Calculated properties

Nd3Ru4Os2P6 (#119) by r²SCAN → volume 16.9 Å³ per atom
PbHgF4 (#140) by r²SCAN → volume 15.9 Å³ per atom
NaBeSb (#187) by r²SCAN → volume 23.8 Å³ per atom; vs lab value: NaBeSb (P63/mmc): volume 23.10 Å³/atom (diffraction)
MnPd2O6 (P2/m) by r²SCAN+U → volume 10.9 Å³ per atom
Li2CaGe (#186) by HSE → volume 21.1 Å³ per atom
LuAlO3 (LuAP) (#148) by GGA-PBEsol → volume 11.2 Å³ per atom
FeF2 (ferrous fluoride) (#122) by r²SCAN+U → volume 15.1 Å³ per atom; vs lab value: FeF2 (P42/mnm): volume 12.17 Å³/atom (diffraction)
CsFePO4 (#62) by r²SCAN → volume 17.4 Å³ per atom
Pd2Se3Cl (#2) by r²SCAN+rVV10 → volume 22.1 Å³ per atom
SClF3 (P-43m) by r²SCAN+D4 → volume 21.7 Å³ per atom
Mo4NiSiB2 (#140) by GGA-PBE → volume 12.1 Å³ per atom
C3H7O3Br (P1) by r²SCAN → volume 11.9 Å³ per atom
Fe3Al2Si4 (#63) by r²SCAN → volume 12.2 Å³ per atom; vs lab value: volume 12.81 Å³/atom (293 K, diffraction)
Rb2NaGaAs2 (#72) by rev-vdW-DF2 → volume 29.1 Å³ per atom
K3MnH5 (I4/mcm) by r²SCAN → volume 18.3 Å³ per atom
Li3MgCd2P3 (#156) by r²SCAN → volume 18.5 Å³ per atom
Hf2CoRhAs2 (#160) by r²SCAN → volume 17.2 Å³ per atom
Ra2IBr3 (Pmn21) by r²SCAN+rVV10 → volume 37.7 Å³ per atom
TlCa2LuO5 (#36), no spin by r²SCAN → volume 13.9 Å³ per atom
Hg2GeSe4 (#121) by GGA-PBE → volume 32.4 Å³ per atom; vs lab value: Hg2GeSe4 (I-4): volume 25.87 Å³/atom (150 K, diffraction)
Li2PrZn4 (#139) by r²SCAN → volume 17.6 Å³ per atom
KNa2BiF6 (#31) by r²SCAN+rVV10 → volume 14.6 Å³ per atom
K3Cu3As2 (#166) by GGA-PBE → volume 25.4 Å³ per atom
LiB2N2 (Immm) by r²SCAN → volume 9.7 Å³ per atom